| crystal | space group | case | theory | remark | result | lab value |
|---|---|---|---|---|---|---|
| BAs | P63/mmc, hexagonal | +1.5% biaxial strain parallel to (0001) | GFN1-xTB (tight binding) | - | volume 18 Å³/atom | unstrained BAs (F-43m): volume 13.63 Å³/atom (diffraction) |
| Janus SnSSe | P3m1 | +0.5% biaxial strain in the (0001) plane | r2SCAN+D3(BJ) | - | volume 25 Å³/atom | - |
| FeCoPdNi | Pmmm | - | PBEsol | - | volume 12 Å³/atom | - |
| Ag3Bi3AuSb | Pmm2, orthorhombic | - | r2SCAN | - | density of states within about 0.2 eV of the Fermi level 0.331 states/eV per atom | - |
| CuSnO3 | R-3 | on the lattice of MnSnO3 | PBE | - | mean distance to the nearest neighbour 2.101 Å; mean distance from the Cu site to its 6 nearest neighbours 2.206 Å | - |
| Nb4TaN5 | P-6m2, hexagonal | +1% [0001] uniaxial strain | PBEsol | - | lattice constant a 2.927 Å; lattice constant c 14.44 Å; density 9.648 g/cm³; mean distance to the nearest neighbour 2.221 Å; shortest distance from N to its first shell of neighbours 2.219 Å; longest distance from N to its first shell of neighbours 2.229 Å | - |
| Ga3AlP4 | Pmm2, orthorhombic | applied [100]–[010] shear of +2.25% | PBEsol | - | energy relative to the unstrained cell 1.137 meV/atom; shear stress 0.802 GPa | - |
| TiZrO4 | Cmmm, orthorhombic | - | PW91 | doubtful: it includes the strain energy of another functional's geometry | energy of formation -3.2 eV/atom | TiZrO4 (alloy, Pbcn): formation enthalpy -2024 kJ/mol, or -3.496 eV/atom (298.15 K, oxide-melt solution calorimetry) |
| GeBiSbSe4 | I-4m2, tetragonal | at 4 GPa | PBEsol | - | lattice constant a 5.600 Å; lattice constant c 11.01 Å; density 6.921 g/cm³; mean distance to the nearest neighbour 2.737 Å; shortest distance from Sb to its first shell of neighbours 2.802 Å; longest distance from Sb to its first shell of neighbours 2.838 Å | - |
| CuInAl4S8 | R3m, rhombohedral | -1% biaxial strain parallel to (11-20) | PBE | - | energy relative to the unstrained cell 2.034 meV/atom; mean in-plane stress, positive in tension -1.665 GPa | - |
| BaSc2TiO6 | R32, rhombohedral | - | PBE0 | - | computed smallest direct gap 4.236 eV | - |
| V2TlO4 | Pnma, orthorhombic | - | PBE+U | - | volume 14 Å³/atom | - |
| GaAlNP | Pmm2, orthorhombic | - | MACE-MPA-0 (machine-learned potential) | - | bulk modulus 101 GPa | - |
| Al3TaO7 | C2221, orthorhombic | - | PBE | doubtful: it includes the strain energy of another functional's geometry | energy of formation -2.5 eV/atom | - |
| LaAu | Cmcm, orthorhombic | +1% biaxial strain parallel to (001) | vdW-DF2 | - | computed band gap 0.0 eV | - |
| HfZr2TiN4 | Cccm, orthorhombic | - | optB88-vdW | - | density of states within about 0.4 eV of the Fermi level 0.362 states/eV per atom | - |
| HfZr2VN4 | Pmm2 | - | r2SCAN | - | lattice constant a 3.203 Å; lattice constant b 4.499 Å; lattice constant c 6.322 Å; density 8.529 g/cm³; mean distance to the nearest neighbour 2.222 Å | - |
| AgLiO | P4/mmm | - | PBE | - | elastic constant C33 320.4 GPa; elastic constant C44 19.32 GPa; Poisson's ratio (Hill average) 0.310; longitudinal speed of sound in a polycrystal 4.559 km/s; transverse speed of sound in a polycrystal 2.391 km/s; elastic Debye temperature 344.6 K | - |
| Mg6CdZnO8 | C2/m, monoclinic | - | r2SCAN | - | mean electron mass 0.37 m_e | - |
| AlIn | P-6m2, hexagonal | - | PBEsol | - | density of states within about 0.2 eV of the Fermi level 0.449 states/eV per atom | - |
| Al5GaP6 | P31m, trigonal | -0.8% biaxial strain parallel to (0001) | HSE06 | - | computed band gap 2.4 eV | - |
| Si3GeAs4SeO | P1, triclinic | - | PBEsol0 | - | computed band gap 1.6 eV | - |
| TiCo2Al2 | I4/mmm, tetragonal | -1% biaxial strain parallel to (001) | EAM (force field) | - | volume 14 Å³/atom | - |
| GeSnO4 | P321 | - | MACE-MPA-0 (machine-learned potential) | - | volume 21 Å³/atom | - |
| Si2C3 | I-4m2, tetragonal | -2.4% [001] uniaxial strain | HSE06 | - | computed smallest direct gap 2.352 eV | - |
| PdSb | F-43m, cubic | - | PBEsol | - | computed band gap 0.0 eV | PdSb (B8_1, P63/mmc): band gap 0 eV (a metal, no gap) |
| TaNbO5 | Pm, monoclinic | - | PBEsol | - | volume 14 Å³/atom | - |
| TiRuC | P-62m, hexagonal | - | PET-MAD-S 1.6 (machine-learned potential) | without LO-TO splitting | top optical phonon 487 cm-1 | - |
| AgNbO3 | R3c, rhombohedral | - | SCAN | - | computed smallest direct gap 2.437 eV | AgNbO3 (Pbcm): band gap 2.8 eV (polycrystal, UV-vis absorption) |
| TiNbAlC | P63mc | - | r2SCAN | - | density of states within about 0.4 eV of the Fermi level 0.336 states/eV per atom; energy relative to the P-3m1 order with 0% unlike pairs -19.91 meV/atom | - |
| CuNiSn | I4/mmm, tetragonal | - | r2SCAN | - | density of states within about 0.2 eV of the Fermi level 0.416 states/eV per atom | - |
| MnNi2Si | Fm-3m | - | PBEsol | - | density 7.501 g/cm³; mean distance to the nearest neighbour 2.433 Å; lattice constant a 5.620 Å; mean distance from the Ni site to its 8 nearest neighbours 2.433 Å | - |